Mg$_{3}$Rh$_{3}$In (R-3m, rhombohedral), neutral indium self-interstitial (In$_\text{i}$), 28-atom supercell, elemental reference states | DFT (PBEsol) | ΔE$_{f}$: -0.96 eV
(001) CaIn$_{2}$Ir$_{4}$Sn$_{4}$ surface (I-42m, tetragonal), film 9.6 angstroms in thickness | hybrid DFT (HSE06) (remark: doubtful: it includes the strain energy of another functional's geometry) | specific surface energy: 1.65 J/m2
LuRhSn (P31m, trigonal), neutral lutetium monovacancy (V$_\text{Lu}$), 27-atom supercell | DFT (r2SCAN) | mean density of states in a window of roughly ±0.4 eV centred on E$_{F}$: 0.536 states/eV per atom
HgIn$_{4}$P$_{4}$S (R3m, rhombohedral) | DFT (r2SCAN) | atomic volume: 25.8 Å^3/atom
(100) CoPtCu$_{2}$ surface (I4/mmm, tetragonal), film 7.3 angstroms in thickness | DFT (r2SCAN) | ⟨d$_{NN}$⟩: 2.546 Å | film thickness measured between the outermost atomic centers: 5.429 Å | minimum interatomic distance: 2.532 Å
Hf$_{3}$TiSe$_{6}$Te$_{2}$ (P2/m, monoclinic) | rVV10 | mean density of states in a window of roughly ±0.4 eV centred on E$_{F}$: 0.326 states/eV per atom
(11-20) SrAu$_{6}$Ge surface (R-3m, rhombohedral), film 13.7 angstroms in thickness | DFT (PBEsol) | mean density of states in a window of roughly ±0.2 eV centred on E$_{F}$: 0.291 states/eV per atom
(11-20) Mg$_{2}$PbS$_{3}$ surface (P-3m1, trigonal), film 5.7 angstroms in thickness | HISS | computed band gap: 1.06 eV
Al (aluminum) (I4/mmm, tetragonal), substitutional gold dopant (Au$_\text{Al}$), on 1 of 36 sublattice sites | DFT (r2SCAN) | ΔE$_{sub}$: -0.45 eV
AgSbS$_{2}$ (silver antimony sulfide) (Pnma, orthorhombic), (100) surface plane, film 12.4 angstroms in thickness | hybrid DFT (HSE06) | computed minimum direct band gap: 1.332 eV; vs observed: bulk AgSbS2 (miargyrite, monoclinic, Cc): band gap = 1.72 eV (powder, diffuse reflectance spectroscopy)
KGeF3 (P21/m), (100) surface, 13.5 Å film | DFT (PBEsol) | electron affinity: 1.79 eV
NbPt4Pd2 (C2/m) | DFT (PBEsol) | elastic-constant Debye temperature T$_{D}$: 318.4 K
bcc chromium, neutral oxygen interstitial defect (O$_\text{i}$), 32-atom supercell | DFT (r2SCAN) | mean density of states in a window of roughly ±0.4 eV centred on E$_{F}$: 0.715 states/eV per atom
(100) Hf$_{2}$WTiO$_{8}$ surface (Imm2, orthorhombic), film 10.0 angstroms in thickness | DFT (PBEsol) | vacuum work function: 4.51 eV
Sb$_{3}$AsS$_{6}$ (Pmc2$_{1}$, orthorhombic), 2D form, 1L nanosheet | SevenNet-l3i5+D3(BJ) (machine-learned potential) | enthalpy of formation: -0.21 eV/atom
Mg$_{2}$RuH$_{6}$ (Fm-3m, cubic) | hybrid DFT (HSE06) | computed band gap: 4.54 eV
Hf$_{3}$VS$_{4}$Se$_{4}$ (Pm, monoclinic) | PBEsol+SOC | mean density of states in a window of roughly ±0.4 eV centred on E$_{F}$: 0.341 states/eV per atom | highest spin magnetic moment among all atomic sites: 1.179 μ_B | maximum absolute local orbital moment: 0.024 μ_B
InGa7As8 (Pm), neutral In-on-Ga antisite (site 2 of 7), 32-atom cell | DD-RSH-CAM+SOC | computed width of the largest electronic gap close to E$_{F}$: 1.044 eV | computed ε(lowest unoccupied) − ε(highest occupied): 1.044 eV
InGeS$_{3}$, neutral germanium antisite on the sulfur site (Ge$_\text{S}$) (site 3 of 3) in a sheet, 30-atom supercell | DFT (PBEsol) (remark: doubtful) | electron affinity: 4.74 eV
ordered PbS$_{0.5}$Te$_{0.5}$ (P-1, triclinic), neutral sulfur monovacancy (V$_\text{S}$), 32-atom supercell, elemental reference states | hybrid DFT (HSE06) (remark: doubtful: it includes the strain energy of another functional's geometry) | ΔE$_{f}$: 2.15 eV
Co$_{4}$Ni$_{4}$CuRu$_{5}$ (Pm, monoclinic) | hybrid DFT (HSE06) (remark: doubtful: it includes the strain energy of another functional's geometry) | ΔE$_{mix}$ vs. R3m Co$_{2}$Ni$_{2}$Cu$_{3}$ and R3m Co$_{2}$Ni$_{2}$Ru$_{3}$: 19.76 meV/atom
LaNiCuGa (R3m, rhombohedral) | MS-B86bl (remark: doubtful: it includes the strain energy of another functional's geometry) | enthalpy of formation: -0.44 eV/atom
Hf$_{2}$ZrTiO$_{8}$ (P-42m, tetragonal), neutral zirconium self-interstitial (Zr$_\text{i}$), 24-atom supercell, elemental reference states | DFT (PBEsol) | ΔE$_{f}$: 0.83 eV
MgHfZrIn (Pmmm) | PET-OMat-S (machine-learned potential) | ΔE$_{mix}$ vs. P4/mmm MgZr$_{2}$In and P4/mmm MgHf$_{2}$In: -4.304 meV/atom